Computed values

Compound & Space group & System & Functional & Volume [A^3/atom] & experiment \\
\hline
orthorhombic HMnOI & Pmc2$_1$ & - & DFT-r2SCAN & 17.0 & - \\
Co2Si & Fm-3m & - & DFT-PBEsol & 11.8 & Co2Si (Pnma): volume 10.89 Å³/atom (diffraction) \\
trigonal Ni$_2$Pd$_4$Cu$_3$Sn$_3$ & P3m1 & external pressure of 4 GPa & DFT-PBEsol & 14.2 & - \\
tetragonal ZrAu$_4$ & I4/m & (001) biaxial strain, ε = +2% & MACE-MPA-0 (machine-learned potential) & 18.6 & - \\
BaZrO3 & I4/mcm & - & DFT-r2SCAN & 14.9 & BaZrO3 (Pm-3m): volume 14.73 Å³/atom (diffraction) \\
Bi5SbS4Te5 & P3m1 & -1% biaxial strain in the (0001) plane & r2SCAN+D3(BJ) & 30.1 & - \\
orthorhombic La$_3$TaS$_7$ & Cmcm & (001) biaxial strain, ε = +1% & DFT-r2SCAN & 24.7 & - \\
SmFeSi & P4/nmm & - & PET-OMat-S (machine-learned potential) & 18.6 & - \\
monoclinic PtTa$_2$S$_4$Se$_2$ & C2/m & - & r2SCAN+D3(BJ) & 20.2 & - \\
CuGeSiP3 & Cm & -2.25% biaxial strain in the (100) plane & PET-OMat-S (machine-learned potential) & 18.3 & - \\
tetragonal LaLuV$_2$O$_8$ & I$\bar{4}$m2 & - & DFT-PBEsol & 13.8 & - \\
CeCo3B2 & P6/mmm & +2% biaxial strain in the (0001) plane & DFT-r2SCAN & 11.0 & unstrained CeCo3B2 (P6/mmm): volume 11.23 Å³/atom (diffraction) \\
Sn2SeTe & Cm & -0.5% uniaxial strain along [100] & r2SCAN+rVV10 & 29.9 & - \\
MoPd9Au2 & I4/mmm & - & DFT-r2SCAN & 15.4 & - \\
rhombohedral bismuth nickel oxide (BiNiO$_3$) & R3c & uniaxial strain ∥ [0001]: +1% & DFT-r2SCAN & 11.3 & - \\
cesium sodium scandium chloride double perovskite & Fm$\bar{3}$m & (001) biaxial strain, ε = +2% & PET-MAD-S 1.6 (machine-learned potential) & 29.8 & - \\
tetragonal La$_5$BiSe$_4$ & I4/m & - & DFT-PBEsol & 28.9 & - \\
tetragonal WNi$_2$ & I4/mmm & - & DFT-r2SCAN & 12.2 & - \\
Cd4HgS4Te & Cm & -1.6% biaxial strain in the (001) plane & Stillinger-Weber (force field) & 25.9 & - \\
Ba2BiPO6 & Fm-3m & - & DFT-HSE06 & 13.4 & - \\
orthorhombic BaFe$_2$Ga$_5$ & Immm & - & DFT-PBEsol & 18.3 & - \\
monoclinic CoAl$_2$Ge$_2$ & C2/m & - & DFT-PBEsol & 15.5 & - \\
Ti3AlN & Pm-3m & +1.5% biaxial strain in the (111) plane & DFT-r2SCAN & 14.1 & - \\
tetragonal K$_2$MgBr$_2$Cl$_2$ & I4/mmm & - & DFT-PBEsol & 28.4 & - \\